Computed values

According to DFT-PBEsol, AuGeLu (P6$_3$mc) (under 8 GPa) (remark: doubtful) has a ρ$_{ph}$(300 K) in the ab plane of 45.43 uOhm cm, a phonon-limited electrical resistivity ρ$_c$ at 300 K of 108.5 uOhm cm, a λ$_e$-ph of 0.167 and an average distance an electron travels between collisions at 300 K of 19.67 nm. In experiments on AuGeLu (P63mc) at ambient pressure, the resistivity is 90 μΩ cm (polycrystal, 300 K).

At the DFT (r2SCAN) level, 2H-silver (hexagonal close-packed starting structure) shows a ρ$_{ph}$(300 K) in the ab plane of 2.026 uOhm cm, a phonon-limited electrical resistivity ρ$_c$ at 300 K of 1.946 uOhm cm, a λ$_e$-ph of 0.153 and an average distance an electron travels between collisions at 300 K of 44.18 nm. Measurements on Ag (Fm-3m) find a resistivity of 1.6 μΩ cm (300 K) and an electron–phonon coupling constant of 0.13 (recommended thermodynamic lambda). Measurements on Ag (fcc, Fm-3m) find a resistivity of 1.6 μΩ cm (293 K).

According to DFT-PBEsol, B2 YZn (Pm$\bar{3}$m) (uniaxial [001] strain of +1.5%) has a ρ$_{ph}$(300 K) in the ab plane of 70.00 uOhm cm, a phonon-limited electrical resistivity ρ$_c$ at 300 K of 56.78 uOhm cm, a λ$_e$-ph of 0.809, an average distance an electron travels between collisions at 300 K of 1.967 nm and a minimum optical phonon frequency ω$_{min}$ at the Γ point (imaginary modes negative) of 145.1 cm⁻¹. When unstrained YZn (β' (ordered beta-brass type), Pm-3m) is measured, the resistivity is 30 μΩ cm (single crystal, 298 K, approximate value).

According to DFT-PBEsol, CInNb$_2$ MAX phase (P6$_3$/mmc) has a ρ$_{ph}$(300 K) in the ab plane of 17.58 uOhm cm, a phonon-limited electrical resistivity ρ$_c$ at 300 K of 32.45 uOhm cm, a λ$_e$-ph of 0.328 and an average distance an electron travels between collisions at 300 K of 7.490 nm.

According to DFT (r2SCAN), alpha-nickel(II) sulfide (P6$_3$/mmc) (under 10 GPa) has a ρ$_{ph}$(300 K) in the ab plane of 44.93 uOhm cm, a phonon-limited electrical resistivity ρ$_c$ at 300 K of 23.14 uOhm cm, a λ$_e$-ph of 0.598 and an average distance an electron travels between collisions at 300 K of 3.705 nm.

At the DFT (r2SCAN) level, epsilon-tantalum nitride (P$\bar{6}$2m) shows a ρ$_{ph}$(300 K) in the ab plane of 11.04 uOhm cm, a phonon-limited electrical resistivity ρ$_c$ at 300 K of 11.44 uOhm cm, a λ$_e$-ph of 0.115 and an average distance an electron travels between collisions at 300 K of 33.78 nm. Experimentally, it has a resistivity of 128 μΩ cm (ε).

According to DFT (r2SCAN), D022 titanium trialuminide has a ρ$_{ph}$(300 K) in the ab plane of 9.278 uOhm cm, a phonon-limited electrical resistivity ρ$_c$ at 300 K of 10.11 uOhm cm, a λ$_e$-ph of 0.169 and an average distance an electron travels between collisions at 300 K of 15.98 nm. As measured, TiAl3 (I4/mmm) has a resistivity of 20 μΩ cm (film, approximate value).

At the DFT (r2SCAN) level, MAX-phase AlNTi$_2$ (ε$_{biax}$ = +1% in the (0001) plane) shows a ρ$_{ph}$(300 K) in the ab plane of 16.16 uOhm cm, a phonon-limited electrical resistivity ρ$_c$ at 300 K of 24.55 uOhm cm, a λ$_e$-ph of 0.285 and an average distance an electron travels between collisions at 300 K of 8.110 nm. In the lab, unstrained AlNTi2 (MAX phase, P63/mmc) shows a resistivity of 35.002 μΩ cm (polycrystal, conductivity of a pellet). In the lab, unstrained AlNTi2 (P63/mmc) shows a resistivity of 39 μΩ cm (295 K).

According to DFT-PBEsol, N$_4$NbTiZr$_2$ (P$\bar{6}$m2) (lattice fixed to that of HfZr$_2$NbN$_4$) has a ρ$_{ph}$(300 K) in the ab plane of 101.6 uOhm cm, a phonon-limited electrical resistivity ρ$_c$ at 300 K of 25.52 uOhm cm, a λ$_e$-ph of 0.729 and an average distance an electron travels between collisions at 300 K of 3.043 nm.

At the DFT-PBEsol level, NbSiAs (P4/nmm) (remark: doubtful) shows a ρ$_{ph}$(300 K) in the ab plane of 35.63 uOhm cm, a phonon-limited electrical resistivity ρ$_c$ at 300 K of 47.48 uOhm cm, a λ$_e$-ph of 0.163 and an average distance an electron travels between collisions at 300 K of 14.40 nm. As measured, NbSiAs (P4/nmm) has a resistivity of 410 μΩ cm (300 K).

According to DFT-PBEsol, Ni3Si (Pm-3m) (+0.8% uniaxial strain along [111]) (remark: doubtful) has a ρ$_{ph}$(300 K) in the ab plane of 37.01 uOhm cm, a phonon-limited electrical resistivity ρ$_c$ at 300 K of 37.75 uOhm cm, a λ$_e$-ph of 0.111 and an average distance an electron travels between collisions at 300 K of 10.68 nm. In the lab, unstrained Ni3Si (Pm-3m) shows a resistivity of 90 μΩ cm (295 K, upper end of the range 80–90 quoted in a review's table) and a resistivity of 93 μΩ cm (293 K).

At the DFT (r2SCAN) level, ε-zirconium dihydride shows a ρ$_{ph}$(300 K) in the ab plane of 14.65 uOhm cm, a phonon-limited electrical resistivity ρ$_c$ at 300 K of 14.47 uOhm cm, a λ$_e$-ph of 0.212 and an average distance an electron travels between collisions at 300 K of 14.61 nm.

According to DFT (r2SCAN), C$_2$NbV (P$\bar{6}$m2) has a ρ$_{ph}$(300 K) in the ab plane of 39.23 uOhm cm, a phonon-limited electrical resistivity ρ$_c$ at 300 K of 15.13 uOhm cm, a λ$_e$-ph of 1.434 and an average distance an electron travels between collisions at 300 K of 4.008 nm.

At the DFT-PBEsol level, ε-TiH2 (I4/mmm) shows a ρ$_{ph}$(300 K) in the ab plane of 24.33 uOhm cm, a phonon-limited electrical resistivity ρ$_c$ at 300 K of 22.14 uOhm cm, a λ$_e$-ph of 0.249 and an average distance an electron travels between collisions at 300 K of 7.380 nm. As measured, TiH2 (Fm-3m) has a resistivity of 71 μΩ cm (polycrystal, 298 K, AC impedance at 10 Hz).

At the DFT-PBEsol level, L10 CuNi shows a ρ$_{ph}$(300 K) in the ab plane of 3.966 uOhm cm, a phonon-limited electrical resistivity ρ$_c$ at 300 K of 4.267 uOhm cm, a λ$_e$-ph of 0.124 and an average distance an electron travels between collisions at 300 K of 18.99 nm.

According to DFT (r2SCAN), TaP (P-6m2) (remark: doubtful) has a ρ$_{ph}$(300 K) in the ab plane of 28.87 uOhm cm, a phonon-limited electrical resistivity ρ$_c$ at 300 K of 12.72 uOhm cm, a λ$_e$-ph of 0.078 and an average distance an electron travels between collisions at 300 K of 26.25 nm. In experiments on TaP (I41md), the resistivity is 77.98 μΩ cm (single crystal, in the basal plane, 300 K, dc transport in a PPMS).

At the DFT-PBEsol level, TiP-type ZrAs (P63/mmc) (+2% biaxial strain in the (0001) plane, other dimensions held) shows a ρ$_{ph}$(300 K) in the ab plane of 31.66 uOhm cm, a phonon-limited electrical resistivity ρ$_c$ at 300 K of 49.11 uOhm cm, a λ$_e$-ph of 0.212 and an average distance an electron travels between collisions at 300 K of 8.176 nm. Measurements on unstrained ZrAs (P63/mmc) find a resistivity of 393 μΩ cm (powder, 300 K, four-lead).

According to DFT-PBEsol, BHfSiZr (P4/mmm) (lattice fixed to that of HfZrCSi) has a ρ$_{ph}$(300 K) in the ab plane of 9.695 uOhm cm, a phonon-limited electrical resistivity ρ$_c$ at 300 K of 9.656 uOhm cm, a λ$_e$-ph of 0.317 and an average distance an electron travels between collisions at 300 K of 12.71 nm.

At the DFT (r2SCAN) level, fcc Ir (Fm-3m) (+3.6% uniaxial strain along [001], other dimensions held) shows a ρ$_{ph}$(300 K) in the ab plane of 6.129 uOhm cm, a phonon-limited electrical resistivity ρ$_c$ at 300 K of 5.866 uOhm cm, a λ$_e$-ph of 0.506 and an average distance an electron travels between collisions at 300 K of 6.814 nm. Experimentally, unstrained Ir (Fm-3m) has a resistivity of 5.3 μΩ cm (298 K, near room temperature) and an electron–phonon coupling constant of 0.34 (by McMillan's formula, inverted McMillan formula from Tc and the Debye temperature). Experimentally, unstrained Ir (fcc, Fm-3m) has a resistivity of 5.3 μΩ cm (273 K).

At the DFT (r2SCAN) level, hcp zirconium shows a ρ$_{ph}$(300 K) in the ab plane of 44.72 uOhm cm, a phonon-limited electrical resistivity ρ$_c$ at 300 K of 38.08 uOhm cm, a λ$_e$-ph of 0.534 and an average distance an electron travels between collisions at 300 K of 3.931 nm. Experimentally, it has a resistivity of 41 μΩ cm (α, 293 K) and an electron–phonon coupling constant of 0.41 (empirical value).

At the DFT-PBEsol level, lanthanum monohydride (P6$_3$/mmc) shows a ρ$_{ph}$(300 K) in the ab plane of 43.65 uOhm cm, a phonon-limited electrical resistivity ρ$_c$ at 300 K of 32.30 uOhm cm and an average distance an electron travels between collisions at 300 K of 4.629 nm.

According to DFT-PBEsol, LaRhSi$_3$ (I4mm) has a ρ$_{ph}$(300 K) in the ab plane of 26.86 uOhm cm, a phonon-limited electrical resistivity ρ$_c$ at 300 K of 31.70 uOhm cm, a λ$_e$-ph of 0.461 and an average distance an electron travels between collisions at 300 K of 6.760 nm. In the lab, it shows an electron–phonon coupling constant of 0.5 (BaNiSn3 type, by McMillan's formula).

According to DFT (r2SCAN), O1-lithium titanium disulfide (remark: doubtful) has a ρ$_{ph}$(300 K) in the ab plane of 95.87 uOhm cm, a phonon-limited electrical resistivity ρ$_c$ at 300 K of 527.7 uOhm cm, a λ$_e$-ph of 1.018 and an average distance an electron travels between collisions at 300 K of 1.227 nm.

At the DFT-PBEsol level, B$_2$Ir$_3$La (P6/mmm) (remark: doubtful) shows a ρ$_{ph}$(300 K) in the ab plane of 61.59 uOhm cm, a λ$_e$-ph of 0.840 and an average distance an electron travels between collisions at 300 K of 5.272 nm.